Within DFT-LDA, monoclinic Ba8NBi4F (C2/m) (remark: doubtful: the gap is so narrow that the bands may be inverted) is found to have a hole mass (harmonic mean over directions) of 0.498 m_e.
Within r2SCAN meta-GGA, monoclinic Sn3GeSi2N8 (Pm) (at 2 GPa) is found to have a calculated smallest direct gap of 1.770 eV.
orthorhombic FeNiB2 (Pmc21) was studied in DFT (PBE) (remark: doubtful), where its density of states within about 0.2 eV of the Fermi level equals 0.276 states/eV per atom.
Within r2SCAN meta-GGA, hexagonal Ag2V3S6Te (P-62m) (+2.4% uniaxial strain along [1-100]) is found to have a volume of 18.0 Å³ per atom. When unstrained Ag2V3S6Te (P-62m) is measured, the volume is 17.74 Å³/atom (293 K, diffraction).
ZrSiS (P4/nmm) (-0.8% biaxial strain in the (110) plane) was studied in DFT (PBEsol) (remark: without LO-TO splitting), where its top optical phonon equals 388 cm⁻¹. When unstrained ZrSiS (tetragonal PbFCl-type, P4/nmm) is measured, the highest zone-centre phonon is 347 cm⁻¹ (single crystal, 300 K, Raman spectroscopy).
trigonal Y3Sc2AlN6 (P3m1) (P3m1 order with 14% unlike pairs) was studied in DFT (PBE), where its volume equals 12.6 Å³ per atom.
Within r2SCAN meta-GGA, PdGeAs (F-43m) is found to have a calculated band gap of 0.00 eV.
HfZr2TiO8 (C222) (-3% biaxial strain in the (001) plane) was studied in DFT (PBEsol), where its lattice constant a equals 5.393 Å, its lattice constant b equals 10.08 Å, its lattice constant c equals 5.771 Å, its density equals 5.684 g/cm³, its mean distance to the nearest neighbour equals 1.996 Å and its shortest distance from Ti to its first shell of neighbours equals 1.956 Å.
cubic BaSrHf2O6 (Fm-3m) (+1.5% biaxial strain in the (001) plane) was studied in HSE06@PBE, where its calculated smallest direct gap equals 5.324 eV.
Ta2NbSi6 (C222) (-1% biaxial strain in the (001) plane) was studied in r2SCAN meta-GGA, where its calculated band gap equals 0.00 eV.
Within PBE+D3(BJ), hexagonal NaLiBa2P2 (P-62m) is found to have an energy of formation of -0.97 eV per atom.
Within DFT-LDA, monoclinic CrMnP2S6 (C2) is found to have a net moment of 0.70 μB per atom.